First-principles data

## (100) D022 NbAl3 surface, 7.6-Å-thick slab
HSE results
computed Eg: 0.0 eV
measured: bulk NbAl3 (tI8 (Al3Ti type), I4/mmm): band gap 0 eV (a metal, no gap)

## BaRhCu2 in R3m
HSEsol+SOC results
near-Fermi-level density of states (DOS, window half-width ≈ 0.2 eV): 0.371 states/eV per atom
⟨vF⟩: 6.681 10⁵ m/s

## WO3 in P212121, sulfur atom occupying an oxygen lattice site (S_O) (site 3 of 3), sublattice concentration 1/24
GGA-PBEsol results
remark: doubtful
lattice parameter along the a axis: 5.332 Å
lattice parameter b: 5.446 Å
unit-cell parameter c: 7.581 Å
relative change in volume per atom: 0.837 %

## In5Sn6 in C2/m
r²SCAN results
bulk modulus B0: 44 GPa

## δ′-Ti2N, sodium atom occupying a titanium lattice site (Na_Ti), sublattice concentration 1/20
PET-OMat-S (machine-learned potential) results
substitution energy E_sub: 3.4 eV

## tetragonal zircon BiVO4 in I41/amd, (100) surface, 11.0 Å film
rev-vdW-DF2 results
remark: doubtful: it includes the strain energy of another functional's geometry
surface energy: 0.5 J/m²

## wurtzite GaP
PET-OMat-S (machine-learned potential) results
cell volume per atom: 21 Å3/atom
measured: GaP (F-43m): volume 20.24 Å³/atom (diffraction)

## BaFeNiP2 in C2, neutral iron vacancy defect (Vac_Fe), 30-atom simulation cell
r²SCAN results
average outward relaxation of the first-neighbor shell around the defect: -0.059 Å
maximum change in position of a host atom: 0.127 Å